Formula & Space group & Case & experiment & Method & Remark & Result \\
\hline
moissanite-6H (SiC) & - & P63mc starting geometry (form 1) & - & PBE & doubtful: it includes the strain energy of another functional's geometry & energy relative to the P3m1 phase -0.28 meV atom⁻¹ \\
Br$_2$MoP$_2$W & P$\bar{6}$m2 & at 4 gigapascals & - & PBE+D3(BJ) & - & relative change in volume ΔV/V$_{0}$ -4.671 % \\
Ga3AlSb4 & P3m1 & +0.75% shear strain between [1-100] and [11-20] & - & PBE+D3(BJ) & - & E$_{strain}$ 0.162 meV atom⁻¹; stress in shear 0.228 GPa \\
tetragonal GeO$_{2}$ & - & at 15 GPa & GeO2 (rutile, P42/mnm) at ambient pressure: band gap = 4.68 eV (10 K, optical absorption) & r2SCANh & - & calculated min. direct gap 4.084 eV \\
orthorhombic ZrPbO$_{3}$ & Amm2 & +3% biaxial strain parallel to (100) & - & PBEsol & - & longest Pb–X distance (X = first-shell neighbor) 2.623 Å; out-of-plane strain normal to (100) -2.126 % \\
monoclinic NbTa$_{2}$CN$_{2}$ & Pm & +3% equibiaxial strain in (100), other strain components zero & - & PBE & - & density of states within about 0.2 eV of the Fermi energy 0.241 states/eV per atom; E$_{strain}$ 42.58 meV atom⁻¹; mean biaxial stress (tension positive) 17.96 GPa \\
rhombohedral NbAgP$_{2}$ & R$\bar{3}$m & - & - & vdW-DF-C09 & - & density of states within about 0.2 eV of the Fermi energy 0.366 states/eV per atom; average electron speed at the Fermi level 3.593 10⁵ m/s \\
rock salt ScAs & Fm$\bar{3}$m & - & - & PBEsol & - & electronic DOS g(E$_{F}$) 0.131 states/eV per atom; Hill shear modulus 58.33 GPa; E$_{Hill}$ 144.8 GPa; C$_{11}$ 215.2 GPa; C$_{12}$ 32.06 GPa; C$_{44}$ 42.79 GPa \\
orthorhombic SnTiSrBaO$_{6}$ & Pmmm & at 2.5 GPa & - & PBE & without LO-TO splitting & highest-frequency Γ mode without LO–TO splitting 747 cm⁻¹ \\
ScNbO4 & Cmmm & +3.6% shear strain between [100] and [001] & - & r²SCAN & - & mean NN distance 1.993 Å; minimum distance from Nb to its nearest neighbors 1.952 Å; longest Nb–X distance (X = first-shell neighbor) 2.021 Å \\
hexagonal Al$_{3}$Ta$_{2}$C$_{4}$ & P6$_{3}$/mmc & at 2.5 GPa & - & PBEsol & - & calculated band-gap energy 0.00 eV \\
tetragonal Rh$_{2}$WTi & P4/mmm & -0.8% biaxial strain parallel to (001) & - & PBEsol & - & density of states within about 0.2 eV of the Fermi energy 0.871 states/eV per atom; average electron speed at the Fermi level 4.046 10⁵ m/s; E$_{strain}$ 2.701 meV atom⁻¹; mean biaxial stress (tension positive) -3.515 GPa \\